Q: What does MACE-MPA-0 (machine-learned potential) give for Mo3MnAl2 intermetallic (P4mm) (remark: without LO-TO splitting)?
A: The highest zone-center phonon is 313 cm⁻¹.

Task: estimate the revPBE result for the (110) surface of rock-salt ScN (Fm-3m) (6.3 Å film) (remark: doubtful: it includes the strain energy of another functional's geometry).
Answer: surface energy 2.49 J/m²

Task: estimate the optB88-vdW result for LaNiPt4 intermetallic (Cmmm).
Answer: formation energy -0.74 eV per atom

Task: estimate the HSE06@PBE result for β-AlGaO3 (C2/m).
Answer: computed band gap 4.85 eV
When AlGaO3 (alloy, R-3c) is measured, the band gap is 6.45 eV (film, XPS energy-loss onset).

Task: estimate the DFT (PBEsol) result for the (11-20) surface of Hf2N2S (P6_3/mmc) (5.3 Å thick film).
Answer: mean distance to the nearest neighbour 2.138 Å, distance between the film's outermost nuclei 6.152 Å and shortest distance between two atoms 2.026 Å

Task: estimate the r2SCAN+D3(BJ) result for a nanosheet of PdPtSTe (R3m) (1-layer-thick film).
Answer: cleavage energy 0.83 J/m²

Task: estimate the hybrid DFT (HSE06) result for Al3P2As (P3m1).
Answer: computed widest gap near the Fermi level 2.052 eV and computed gap between filled and empty levels 2.052 eV

Q: What does PET-MAD-S 1.6 (machine-learned potential) give for the scandium aluminum nitride Sc3Al2N5 (Immm)?
A: The volume is 10.1 Å³ per atom.

Task: estimate the rSCAN result for TaWCN (Cm).
Answer: density of states within about 0.4 eV of the Fermi level 0.090 states/eV per atom

Task: estimate the MACE-MPA-0 (machine-learned potential) result for a V_{Zn}^0 center (site 1 of 3) in Zn3TeO6 (R3) (40-atom host supercell, chemical potentials taken from the elemental phases).
Answer: formation energy 4.45 eV

Q: What does DFT (PBEsol) give for GeSi2O6 (C2)?
A: The lattice constant a is 8.666 Å, the lattice constant b is 4.931 Å and the lattice constant c is 5.511 Å.

Q: What does DFT (r2SCAN) give for the (0 1 0) surface of zirconium titanium vanadium nitride Zr2Ti2VN5 (Imm2) (6.5 Å thick film)?
A: The density of states within about 0.2 eV of the Fermi level is 0.469 states/eV per atom, the spin polarisation near the Fermi level is 19.31 % and the largest spin moment on one atom is 1.368 μB.

Task: estimate the DFT (LDA) result for the (0001) surface of Sn (P6_3/mmc) (slab thickness 7.7 Å, H-passivated).
Answer: ionization energy 4.70 eV

Q: What does PBEsol+D3(BJ) give for Mg5S4Se (I-4m2)?
A: The computed widest gap near the Fermi level is 2.846 eV and the computed gap between filled and empty levels is 2.846 eV.

Task: estimate the HSE03 result for the (11-20) surface of Al3PAs2 (P3m1) (9.9 Å thick film).
Answer: electron affinity 4.53 eV

Q: What does hybrid DFT (HSE06) give for a Br_{Se} center (site 1 of 3) in Mg4TeSe3 (R3m) (biaxially strained by -3% in the ordered crystal's own (0001) plane, 1 out of 12)?
A: The computed widest gap near the Fermi level is 1.859 eV and the computed gap between filled and empty levels is 0.000 eV.

Q: What does DFT (PBEsol) give for the (001) surface of B20 NiSi (P213) (6.7 Å film)?
A: The density of states within about 0.2 eV of the Fermi level is 0.378 states/eV per atom.

Q: What does DFT (r2SCAN) give for the (11-20) surface of indium gallium phosphide InGa3P4 (P3m1) (7.9 Å thick film)?
A: The computed smallest direct gap is 2.172 eV.

Task: estimate the DFT (PBEsol) result for a V_{Mn}^0 center in manganese selenide MnSe (P-3m1) (in the selenium-rich limit, using a cell of 36 atoms).
Answer: formation energy -0.64 eV

Q: What does DFT (PBEsol) give for beta-Si3N4?
A: The lattice constant a is 7.628 Å, the lattice constant c is 2.912 Å, the density is 3.176 g/cm³, the mean distance to the nearest neighbour is 1.737 Å and the mean distance from Si to its 4 nearest neighbours is 1.739 Å.
Experiment gives it a = 7.59, c = 2.9 Å (β) and a density of 3.1 g/cm³ (β, ceramic, hot-pressed).

Task: estimate the DFT (LDA) result for a neutral Ru vacancy in RuCuAl4 (R-3m) (24-atom cell).
Answer: density of states within about 0.4 eV of the Fermi level 0.384 states/eV per atom

Q: What does r2SCAN+rVV10 give for the (100) surface of Ga3As2P (I-4m2) (6.0 Å film)?
A: The surface energy is 0.95 J/m².

Task: estimate the revTPSS result for a nanosheet of hafnium zirconium sulfide HfZrS4 (C2/m) (2-layer-thick film).
Answer: electron affinity 5.33 eV

Q: What does DFT (LDA) give for a nanosheet of tin platinum sulfide SnPtS4 (P2/m) (2-layer-thick film)?
A: The cleavage energy is 0.22 J/m².